MoS2 with Nb impurities at 10^20.67 cm⁻³, grown at 1100 °C under conditions corresponding to 0.95 on a scale from anion-poor (0) to anion-rich (1) was studied in VASP (PBEsol with hybrid band edges) (remark: an upper limit), where its log10 of the compensating charge per cm³ equals 12. Within r2SCAN+rVV10, the (10-12) facet of CePdP [P63/mmc] is found to have a surface energy of 1.29 J/m2. Within DFT-r2SCAN, CsAlSiO4 [P63] is found to have a density of 3.69 g/cm³, an energy above competing phases of 23 meV/atom and a cohesive energy of 5.90 eV/atom. As measured, LiF (Fm-3m) has a band gap of 13.6 eV (direct). Within DD-r2SCANH, B1 lithium fluoride is found to have a computed band gap of 15.86 eV. Within DFT-r2SCAN, TaNiGe [Pnma] is found to have a volume of 14.0 Å³/atom. the dimer configuration F-Si(O)-S-Si-H strained by +1% was studied in DFT-PBE, where its strain and crowding energy equals 0.72 eV per dimer and its ionisation energy equals 5.78 eV. Within r2SCAN+rVV10, Hg2CdZnS4 [Pm] is found to have an energy of formation of -0.52 eV/atom. In the lab, LaC2 (I4/mmm) shows a volume of 16.95 Å³/atom (diffraction). Within r2SCAN+rVV10, tetragonal lanthanum dicarbide is found to have a volume of 16.9 Å³/atom. Within DFT-r2SCAN, silicon in the (001) face of germanium at +2.5 percent strain with the bismuth chemical potential set to Δμ = −0.04 eV is found to have a surface energy of 0.342 J/m², a clearing potential of -0.766 eV, a mean surface stress of -0.135 N/m, a distance to a phase boundary of 0.73 eV and a segregation energy of 0.0743 eV. Experiment gives ZnSO4 (Pnma) a cohesive energy of 2389 kJ/mol, or 4.1267 eV per atom (atomisation enthalpy at 298 K). Experiment gives ZnSO4 (zinkosite, Pnma) a density of 3.883 g/cm³ (298 K). ZnSO4 (zinc sulfate) [Cmcm] was studied in r2SCAN+rVV10, where its density equals 4.11 g/cm³, its energy above competing phases equals -65 meV/atom and its cohesive energy equals 4.31 eV/atom. Within r2SCAN+rVV10, Li3SrAlO4 [P1] is found to have a volume of 10.8 Å³/atom. Within DFT-r2SCAN, PbMg(CO3)2 [R32] is found to have a net moment of 0.00 μB/atom. Cd2B3O6 [I-43m] was studied in DFT-r2SCAN, where its density equals 5.36 g/cm³, its energy above competing phases equals -6 meV/atom and its cohesive energy equals 5.59 eV/atom. Within r2SCAN+D4, the (010) facet of BOF (boron oxyfluoride) [Pca21] is found to have an ionization energy of 10.89 eV. Hf2N2S [P-3m1] was studied in DFT-HSE06, where its computed least direct gap equals 3.01 eV. Within the learned potential PET-MAD (on structures that it relaxed and DFT didn't), tetragonal strontium titanate [I4/mcm] (ion: Cu, by: interstitial) is found to have a migration barrier for interstitial Cu, by a learned potential of 1.30 eV and a migration barrier for interstitial Cu in all three directions, by a learned potential of 1.30 eV.